Computed values

Compound	Space group	System	Functional	Remark	Result	observed
InGaAlN₃	No. 156	-2.4% uniaxial strain along [0001]	DFT (PBEsol)	-	cell parameter a 3.277 angstrom; unit-cell edge length c 7.888 angstrom; mass density 5.739 g cm⁻³; mean nearest-neighbour distance 1.934 angstrom; minimum first-shell coordination distance d_min of Ga 1.932 angstrom; maximum first-shell Ga–neighbour separation r_max 1.983 angstrom	-
Cs₂CoS₂	No. 72	-	DFT (PBE)	-	average volume per atom 32.5 Å^3/atom	-
PdCu₃	No. 221	on the lattice of PdAu3	MACE-MPA-0 (machine-learned potential)	without LO-TO splitting	ω_max(Γ) 72 1/cm	-
HfZrTiN₃	No. 107	-	DFT (PBE)	-	near-Fermi-level density of states (DOS, window half-width ≈ 0.2 eV) 0.346 states/eV per atom	-
zinc-blende AlAs	F-43m	+1.5% uniaxial strain along [111]	WC	-	hole effective mass mh* harmonically averaged over directions 0.226 m₀	-
SnSiO₄	No. 3	-	DFT (PBEsol)	-	cell parameter a 5.752 angstrom; lattice parameter b 4.985 angstrom; unit-cell edge length c 9.319 angstrom; mass density 3.931 g cm⁻³; mean nearest-neighbour distance 1.716 angstrom; β angle of the conventional unit cell 91.78 degrees	-
CoRu₃Si₈	No. 221	-	DFT (PBE)	-	near-Fermi-level density of states (DOS, window half-width ≈ 0.4 eV) 0.535 states/eV per atom	-
Z-phase NbCrN	-	-1% biaxial strain in the (001) plane	DFT (PBE)	without LO-TO splitting	ω_max(Γ) 579 1/cm	-
Hf2VTiO8	P-4m2	-	DFT (PBE)	-	net magnetization 0.08 Bohr magnetons per atom	-
LiMnO₂	No. 70	-2.25% biaxial strain in the (001) plane	RPBE	-	calculated band-gap energy 1.28 eV	-
CuAl₃	No. 65	-	WC	-	average volume per atom 14.7 Å^3/atom	-
CuAlI₄	-	sheet, +1% biaxial strain in its plane	DFT (PBE)	-	mean nearest-neighbour distance 2.788 angstrom; distance between the outermost atomic planes 3.323 angstrom; minimum first-shell coordination distance d_min of Al 2.730 angstrom; maximum first-shell Al–neighbour separation r_max 2.850 angstrom	-
beta-quartz SiO₂	-	at 6 GPa	non-SCC DFTB (tight binding)	-	ΔH relative to I4/mmm -150.8 meV atom⁻¹	-
GeSi₅N₈	No. 82	-1% biaxial strain in the (110) plane	HSE06@PBE	-	calculated direct band gap 5.408 eV	-
Zr₃InN₄	No. 221	-	SevenNet-l3i5 (machine-learned potential)	without LO-TO splitting	ω_max(Γ) 412 1/cm	-
Ge₂SeTe	No. 31	-	DFT (r2SCAN)	-	electron effective mass 0.32 m₀	-
PbWS₄	No. 88	-	DFT (PBEsol)	doubtful	hole effective mass mh* harmonically averaged over directions 0.908 m₀	-
BiPd	No. 221	-	DFT (PBEsol)	-	average volume per atom 20.9 Å^3/atom	BiPd (P63/mmc): volume = 22.04 Å³/atom (diffraction)
ScIn2AlO6	P-6m2	-	r2SCAN+rVV10	-	average volume per atom 11.8 Å^3/atom	-
hexagonal Na₃Sb	-	-	DFT (r2SCAN)	-	mass density 2.727 g cm⁻³; mean nearest-neighbour distance 3.112 angstrom; cell parameter a 5.319 angstrom; unit-cell edge length c 9.480 angstrom; first-shell ⟨d⟩ at the Na site 3.380 angstrom	density = 2.69 g/cm³ (Na3As type, X-ray density), a = 5.36, c = 9.5 Å (α, hexagonal)
VMoSeTe3	-	sheet	DFT (PBE)	-	near-Fermi-level density of states (DOS, window half-width ≈ 0.2 eV) 0.473 states/eV per atom; spin polarization near the Fermi level -33.72 %; maximum local spin moment 0.764 μ_B	-
NbCrCN	No. 156	on the lattice of NbMoCN	rSCAN	doubtful	calculated band-gap energy 0.00 eV	-
ScInN₂	No. 166	-1% biaxial strain in the (0001) plane	DFT (PBEsol)	-	minimum optical phonon frequency ω_min at the Γ point (imaginary modes negative) 104.7 1/cm	-
rocksalt InAs	-	-	optB88-vdW	-	near-Fermi-level density of states (DOS, window half-width ≈ 0.2 eV) 0.623 states/eV per atom; average Fermi velocity 7.913 10⁵ m/s; E − EWZ 149.2 meV atom⁻¹	-